DFT results

compound; space group; system; functional; remark; ω_max(Γ) [cm-1]; lab value
cubic CuI; F-43m, No. 216; lattice fixed to that of CuAt; r²SCAN; without LO-TO splitting; 89; unstrained CuI (F-43m): highest zone-centre phonon = 133 cm⁻¹ (single crystal, 80 K, Raman)
orthorhombic Co2W; Immm, No. 71; -; PBEsol; without LO-TO splitting; 240; -